{"compound": "hexagonal Lu6TaBi2(10-10) slab", "space_group": "P-62m", "method": "r2SCAN", "work function Φ [eV]": 3.2}
{"compound": "monoclinic Ti5MoN6", "space_group": "C2/m", "method": "r2SCAN", "density [g/cm3]": 6.07, "energy above the convex hull of competing phases [meV atom⁻¹]": 34, "E_coh per atom [eV atom⁻¹]": 6.49, "DOS at EF [per eV per atom]": 0.44}
{"compound": "cubic perovskite PZO", "method": "r2SCAN", "calculated Eg [eV]": 2.9}
{"compound": "tetragonal Zn8Ge3Si4CP16(103) slab", "space_group": "I-4", "method": "r2SCAN", "remark": "may be polar", "specific surface energy [J/m²]": 1.0}
{"compound": "tetragonal calcium tetraboride(101) slab", "space_group": "P4/mbm", "method": "r2SCAN", "specific surface energy [J/m²]": 2.1}
{"compound": "tetragonal strontium copper tellurate", "space_group": "I4/m", "method": "r2SCAN+U+rVV10", "maximum local magnetic moment [μ_B]": 0.73, "saturation magnetization [T]": 0.00, "min(E_non-FM) − EFM [meV per magnetic atom]": -4, "experimental value": "ordered moment = 0.69 μB (for Cu, at 1.5 K, by neutron diffraction)"}
{"compound": "triclinic Ag2HgSnTe2Se2", "space_group": "P1", "system": "without spin polarization", "method": "r2SCAN+rVV10", "calculated minimum vertical gap between the valence and conduction bands [eV]": 0.09}
{"compound": "orthorhombic Sr2CuSi3(012) slab", "space_group": "Fmmm", "method": "r2SCAN", "work function Φ [eV]": 3.4}
{"compound": "Al2GeS", "space_group": "P-4m2", "method": "r2SCAN", "ΔEf [eV atom⁻¹]": -0.5}
{"compound": "hexagonal potassium chromite", "space_group": "P6_3/mmc", "method": "r2SCAN", "volume per atom [Å^3/atom]": 12, "experimental value": "KCrO2 (R-3m): volume = 11.97 Å³/atom (diffraction)"}
{"compound": "MAX-phase Ti2GaC", "system": "neutral gallium vacancy, in the gallium-rich limit", "method": "r2SCAN", "defect formation energy [eV]": 2.8}
{"compound": "tetragonal TiNb3", "space_group": "P4/mmm", "method": "r2SCAN", "density [g/cm3]": 7.62, "energy above the convex hull of competing phases [meV atom⁻¹]": 38, "E_coh per atom [eV atom⁻¹]": 5.96, "DOS at EF [per eV per atom]": 1.31}
{"compound": "AgIn2", "space_group": "Fm-3m", "method": "r2SCAN", "calculated Eg [eV]": 0.0, "experimental value": "AgIn2 (C16, I4/mcm): band gap = 0 eV (a metal, no gap)"}
{"compound": "tetragonal Cu2GaBSe4", "space_group": "I-4", "method": "HSEsol", "volume per atom [Å^3/atom]": 19}
{"compound": "tetragonal Ag8Mg15Al8GeTe32", "space_group": "I-4", "method": "r2SCAN", "volume per atom [Å^3/atom]": 32}
{"compound": "rhombohedral CdGa4As4S", "space_group": "R3m", "method": "r2SCAN", "ΔEf [eV atom⁻¹]": -0.5}